Computed values

When O3 Sn1 Zn1 (C2/m) (under an applied pressure of 1.5 GPa) is calculated with PBE, the computed minimum direct energy gap is 0.749 eV. When O3 Sn1 Zn1 (R-3) at ambient pressure is measured, the band gap is 3.7 eV (powder, optical absorption).
We ran GW (G0W0@PBEsol) on GaBP2 (P3m1) (+1% biaxial strain in the (0001) plane, other dimensions held) and found that its computed minimum direct energy gap is 1.641 eV.
We ran PBE on Be2 Ge1 Li2 S1 (P4mm) and found that its computed minimum direct energy gap is 0.871 eV.
When cubic TiO2 (Fm-3m) is calculated with GW (G0W0@PBE), the computed minimum direct energy gap is 3.019 eV. In experiments on TiO2 (anatase, I41/amd), the smallest direct gap is 3.5 eV.
When ordered Ge0.5Si0.5O2 (Cmmm) (under an applied pressure of 6 GPa) is calculated with GW (G0W0@PBE), the computed minimum direct energy gap is 5.549 eV.
We ran optB88-vdW on Cd1 Cl3 K1 (Pm-3m) and found that its computed minimum direct energy gap is 2.281 eV.
When TlZnLaMoO6 (F-43m) is calculated with PBE, the computed minimum direct energy gap is 1.709 eV.
When Al3 As2 P1 (P3m1) (under biaxial strain of +2.4% in the (0001) plane) is calculated with PBE+D3(BJ), the computed minimum direct energy gap is 1.760 eV.